First-principles data

Within OFR2, LaHgGa (P63/mmc) (on the lattice of LaZnGa) is found to have a computed band gap of 0.00 eV.
Within r2SCAN+D3(BJ), In5Ga3Se7S (P3m1, no. 156) (at p = 0.5 GPa) is found to have a computed band gap of 0.88 eV.
As measured, unstrained NbIr (phase not stated) has a band gap of 0 eV (a metal, no gap). Within HSE, NbIr (P4/mmm, no. 123) (-2.4% biaxial strain parallel to (100)) is found to have a computed band gap of 0.00 eV.
Fe2CoNiB4 (Pm, no. 6) (ordered Pm structure) was studied in GGA-PBEsol (remark: doubtful: it relaxed to a cell whose proportions differ from the given one's by over 8%), where its computed band gap equals 0.00 eV.
Nb10Mo (C2/m, no. 12) was studied in LDA, where its computed band gap equals 0.00 eV.
Mn2Pd4InSn (R-3m) (spins ferromagnetic) was studied in GGA-PBEsol, where its computed band gap equals 0.00 eV.
Within TASK, Ca2In (Cmcm, no. 63) (at p = 4.5 GPa) is found to have a computed band gap of 0.00 eV.
Within LDA, Ir4ZnGa3 (R-3m, no. 166) is found to have a computed band gap of 0.00 eV.
Within r2SCAN+rVV10, CsRbWO4 (I-4, no. 82) is found to have a computed band gap of 4.76 eV.
Experimentally, SnSe2 (P-3m1) has a band gap of 1.31 eV (indirect absorption edge at 5-300 K). Within HSE06+D3(BJ), SnSe2 (R-3m, no. 166) is found to have a computed band gap of 0.98 eV.
Ta3V3N10 (Amm2, no. 38) (+1% biaxial strain parallel to (001)) was studied in HSE, where its computed band gap equals 1.43 eV.
Zr2VN3 (Immm, no. 71) (ε_[100] = +1%, uniaxial) was studied in r²SCAN, where its computed band gap equals 0.00 eV.
SrCaSe4 (P4/mmm, no. 123) was studied in GGA-PBEsol, where its computed band gap equals 0.00 eV.
LiLuO2 (I41/amd) (+0.75% biaxial strain in the (110) plane) was studied in r²SCAN, where its computed band gap equals 4.64 eV.
Within r²SCAN, Sb2STe2 (Cm, no. 8) is found to have a computed band gap of 0.59 eV.
Within HSE, CdMg5Te6 (P3m1, no. 156) is found to have a computed band gap of 2.56 eV.
Ga3AuO6 (P-1, no. 2) was studied in r²SCAN, where its computed band gap equals 1.95 eV.
Within r²SCAN, Cu3AgCd2Si2Se4Te4 (C2, no. 5) is found to have a computed band gap of 0.52 eV.
Within r²SCAN, In4AlAs3Sb2 (Imm2, no. 44) is found to have a computed band gap of 0.18 eV.
Pb2FeTaO6 (Pmm2, no. 25) was studied in HSEsol (remark: not the ground state), where its computed band gap equals 2.02 eV.
AlO (Imm2, no. 44) was studied in PBE0, where its computed band gap equals 3.85 eV.
Within BEEF-vdW, CrRuFe2 (P4/mmm) (+2.4% uniaxial strain along [110]) (remark: doubtful) is found to have a computed band gap of 0.00 eV.
BaSr2CdSb2O (I4mm, no. 107) was studied in SCAN, where its computed band gap equals 0.00 eV.
Within SG4, Ta5Au (C2/m, no. 12) is found to have a computed band gap of 0.00 eV.
MgPb3Se2Te2 (R3m, no. 160) was studied in LDA, where its computed band gap equals 0.53 eV.
Cu4MnTe4 (I-42m, no. 121) was studied in HSE, where its computed band gap equals 0.00 eV.
Within HSE, Ca4Au2Se (P21/m, no. 11) is found to have a computed band gap of 0.00 eV.
Within PBE0, K2HgSiTe4 (I-42m, no. 121) (ε_[001] = +1.5%, uniaxial) is found to have a computed band gap of 2.27 eV.
Within M11, LiAgHgSiSe4 (Pc, no. 7) is found to have a computed band gap of 6.01 eV.
Within r2SCAN+D3(BJ), Au2GeSe3 (Cmc21, no. 36) (-1.5% biaxial strain parallel to (100)) is found to have a computed band gap of 0.97 eV.
Within HSE, Sc3Cu2Li (P4/mmm, no. 123) (in the Sc3Cu2Zn lattice) is found to have a computed band gap of 0.00 eV.
Within r2SCAN-L, RhNiAl2 (Pmma, no. 51) is found to have a computed band gap of 0.00 eV.